First-principles data

1. Li4GeO4 [P-1]: DFT (PBEsol) volume per atom 9.8 Å^3/atom [measured: Li4GeO4 (Cmcm): volume = 9.60 Å³/atom (diffraction)]
2. CoPt2PdSi4 [Pm]: SevenNet-0 (machine-learned potential) volume per atom 14.4 Å^3/atom
3. Mo2Ru3 [R-3m]: DFT (PBE) volume per atom 14.7 Å^3/atom
4. YSc4AlN6 [P4mm]: DFT (PBEsol) volume per atom 11.4 Å^3/atom
5. galena (PbS) [Fm-3m]: PET-OMat-S (machine-learned potential) volume per atom 27.0 Å^3/atom [measured: volume = 26.06 Å³/atom (250 K, diffraction)]
6. perovskite CaTiO3 [Pnma], uniaxially strained by -0.5% along [001]: rigid-ion Morse (force field) volume per atom 11.2 Å^3/atom [measured: unstrained CaTiO3 (Pnma): volume = 11.17 Å³/atom (diffraction)]
7. TiAlI6 [R3]: DFT (LDA) volume per atom 32.7 Å^3/atom
8. Sn3Sb [Pmmm]: PET-OMat-S (machine-learned potential) (remark: doubtful) volume per atom 29.5 Å^3/atom
9. PbZnTe2 [I4/mcm]: AM05 volume per atom 27.9 Å^3/atom
10. HfZn2Ge [P4/mmm]: PET-OMat-S (machine-learned potential) volume per atom 16.6 Å^3/atom
11. IrCoAl2 [Fm-3m], +1% uniaxial strain along [111]: MACE-MPA-0 (machine-learned potential) volume per atom 12.9 Å^3/atom
12. In6AlP4As3 [R3m]: GFN1-xTB (tight binding) volume per atom 26.2 Å^3/atom
13. Ag3Sb [Pm-3m], P = 20 GPa: DFT (LDA) volume per atom 15.9 Å^3/atom [measured: Ag3Sb (Pmm2) at ambient pressure: volume = 18.69 Å³/atom (diffraction)]
14. ThBiTe [P4/nmm]: DFT (PBEsol) volume per atom 30.1 Å^3/atom
15. WMoSe2Te2 [P-6m2]: rev-vdW-DF2 volume per atom 22.9 Å^3/atom
16. W2NbAl9 [P-1]: DFT (PBE) volume per atom 15.5 Å^3/atom
17. Cd6SSe3Te2 [P3m1]: DFT (PBEsol) volume per atom 29.6 Å^3/atom
18. Cd2Hg3Se2Te3 [Imm2], -1.5% biaxial strain in the (001) plane: PET-OMat-S (machine-learned potential) volume per atom 33.8 Å^3/atom
19. PbGeO2Te [I4mm]: MACE-MPA-0 (machine-learned potential) volume per atom 19.3 Å^3/atom
20. MoReS2Te2 [Imm2], +1% biaxial strain parallel to (010): PET-MAD-S 1.6 (machine-learned potential) volume per atom 22.1 Å^3/atom
21. SnGeSi2O8 [P3], at 6 GPa: rigid-ion Morse (force field) volume per atom 17.1 Å^3/atom
22. SiGe3C4 [P-43m], +3% biaxial strain in the (111) plane: DFT (PBEsol) volume per atom 12.1 Å^3/atom
23. Hf3SnO8 [P-4m2]: MACE-MPA-0 (machine-learned potential) volume per atom 11.4 Å^3/atom
24. bcc In: DFT (r2SCAN) volume per atom 26.4 Å^3/atom [measured: In (I4/mmm): volume = 25.49 Å³/atom (diffraction)]
25. BAl3Sb2As2 [Amm2]: DFT (PBEsol) volume per atom 23.2 Å^3/atom
26. LiRh [P-6m2]: DFT (LDA) volume per atom 12.6 Å^3/atom
27. ZrW2Mo [P2/m], P = 20 GPa: DFT (PBE) volume per atom 15.8 Å^3/atom
28. NiFe [Fmmm], uniaxially strained by +2% along [100]: SevenNet-0 (machine-learned potential) volume per atom 11.3 Å^3/atom [measured: unstrained NiFe (P4/mmm): volume = 11.49 Å³/atom (diffraction)]
29. GeSi2O6 [C2], +2.4% biaxial strain parallel to (010): DFT (PBE) volume per atom 14.2 Å^3/atom
30. YInGa2N4 [Pmmm], P = 15 GPa: vdW-DF volume per atom 11.8 Å^3/atom
31. CuH4GaO4 [P2/m]: PBE+D3 volume per atom 8.8 Å^3/atom
32. TaVN2 [P3m1], uniaxially strained by -2% along [0001]: DFT (PBEsol) volume per atom 11.0 Å^3/atom